Calculated properties

DFT (r2SCAN) predicts that TiAl3-type Pd₃In has a room-temperature resistivity of 4 μΩ·cm.
PET-OMat-S (machine-learned potential) gives Pt3Si2 (Cmcm) a polycrystalline shear modulus in the Voigt-Reuss-Hill approximation of 71.08 GPa, a Young's modulus (Voigt–Reuss–Hill average) of 190.9 GPa, a Γ-point frequency of the computational cell's topmost phonon branch of 374.8 cm^-1, a ν_VRH of 0.343, an isotropic aggregate VP of 4.613 km/s and a shear sound speed (polycrystalline) of 2.254 km/s.
hybrid DFT (HSE06) gives TiRh2Sn (I4/mmm) a theoretical energy band gap of 0.0 eV.
DFT (r2SCAN) gives ScBiSbInO₆ (#146) (at 6 GPa) a minimum optical phonon frequency ω_min at the Γ point (imaginary modes negative) of 95.39 cm^-1, a one-third of the trace of the high-frequency dielectric tensor of 5.284, a zero-frequency electronic refractive index (directional average) of 2.299 and a ne − no of -0.107.
WC gives SrNaN (#107) (remark: doubtful: the gap is so narrow that the bands may be crossed or inverted) a theoretical direct band gap of 0.477 eV.
MS2 gives TaPd₂Al (#123) (remark: doubtful: it includes the strain energy of another functional's geometry) a ΔEf of -0.6 eV per atom.
DFT (PBEsol) gives B2 TiCu (#221) (on the lattice of TiRu) a density of states within about 0.2 eV of the Fermi energy of 1.876 states/eV per atom, an average Fermi velocity of 1.977 10⁵ m/s, a maximum site-projected spin moment of 0.000 Bohr magnetons and a spin polarization near the Fermi level of 2.68 %.
DFT (PBEsol) predicts that Sr₂CrNbO₆ (#12) (+3% uniaxial strain along [010]) (remark: not the ground state) has a magnetic moment of 0.3 μB per atom.
HISS gives lithium niobite (#194) (-1% biaxial strain in the (10-10) plane) a V/N of 9 Å3/atom. As measured, unstrained LiNbO2 (P63/mmc) has a volume of 9.66 Å³/atom (diffraction).
vdW-DF2 predicts that NiVP₂ (#194) has a V/N of 14 Å3/atom.
DFT (r2SCAN) predicts that InGa5NPBi4 (Pmm2) (on the lattice of InGa5NPSb4) has a density of states within about 0.4 eV of the Fermi energy of 0.098 states/eV per atom.
GFN1-xTB (tight binding) predicts that SnGeSi₆ (#8) has a V/N of 23 Å3/atom.
DFT (LDA) predicts that CaTiNiAs₂ (#119) has a density of states within about 0.2 eV of the Fermi energy of 0.255 states/eV per atom.
GFN1-xTB (tight binding) gives Si3C (P-3m1) (+2% uniaxial strain along [11-20]) (remark: without LO-TO splitting) a top zone-centre optical mode of 658 cm^-1.
DFT (PBEsol) predicts that Sc2O (P4/nmm) has a density of states within about 0.2 eV of the Fermi energy of 0.764 states/eV per atom.
PET-MAD-S 1.6 (machine-learned potential) predicts that Ta₅NbAs₂P₄ (#1) has a shear sound speed (polycrystalline) of 3.080 km/s and a Debye temperature from elastic constants of 401.6 K.
hybrid DFT (HSE06) predicts that In2AlSb3 (Imm2) has a theoretical energy band gap of 0.9 eV.
hybrid DFT (HSE06) gives Ti3W2Al (P4/mmm) a ΔEf of -0.1 eV per atom.
WC gives IrAl5 (I4/mcm) (remark: doubtful: it includes the strain energy of another functional's geometry) a ΔEf of -0.5 eV per atom.
r²SCAN+D4 gives Cs2Cu2Cl2IBr (Amm2) a Γ-point frequency of the computational cell's topmost phonon branch of 247.3 cm^-1.
DFT (r2SCAN) gives Al₃NPAs (#44) (+1% uniaxial strain along [010], other dimensions held) a strain energy of 1.049 meV atom⁻¹ and a σ (uniaxial, tension positive) of 2.004 GPa.
r²SCAN+D3(BJ)-ATM predicts that SrMgCuSi₂ (#119) has a V/N of 19 Å3/atom.
hybrid DFT (HSE06) gives Pb₂SeTe (#25) (+0.8% uniaxial strain along [010]) a theoretical energy band gap of 0.8 eV. As measured, unstrained PbSe0.5Te0.5 (alloy, Fm-3m) has a band gap of 0.3 eV (300 K, optical gap).
DFT (r2SCAN) gives Ba4AlGaTe8 (Pm) a ΔEf of -1.4 eV per atom.
DD-r²SCANH predicts that Fr₆Se₂IBr (#187) (-2% biaxial strain in the (0001) plane) has a theoretical direct band gap of 3.470 eV.
r²SCAN+rVV10 gives Ba3Sb2O8 (R-3m) (-1.2% biaxial strain in the (0001) plane) a V/N of 17 Å3/atom.
PET-MAD-S 1.6 (machine-learned potential) predicts that BaYPd₂Ga₂ (#164) has a B0 of 63 GPa.
rVV10 predicts that Nb₃Te₂ (#139) has an elastic tensor component C33 of 62.48 GPa, an elastic tensor component C44 of 7.96 GPa and a ν_VRH of 0.305.
SevenNet-l3i5 (machine-learned potential) predicts that TaRuIrCo (#47) has a polycrystalline shear modulus in the Voigt-Reuss-Hill approximation of 67.95 GPa, a Young's modulus (Voigt–Reuss–Hill average) of 188.2 GPa, a ν_VRH of 0.385, an isotropic aggregate VP of 4.847 km/s, a shear sound speed (polycrystalline) of 2.094 km/s and a Debye temperature from elastic constants of 290.3 K.
DFT (PBEsol) predicts that AgScSnO₄ (#82) has a conduction-band effective mass of 0.54 m_0.
DFT (LDA) gives ZrTa2NbB4 (Pmm2) (remark: doubtful: it includes the strain energy of another functional's geometry) a ΔEf of -0.8 eV per atom.
WC gives mercuric telluride (#216) (at 4 GPa) a theoretical energy band gap of 0.0 eV. Experimentally, HgTe (zincblende, F-43m) at ambient pressure has a band gap of 0.0 eV (298 K, zero-gap, direct).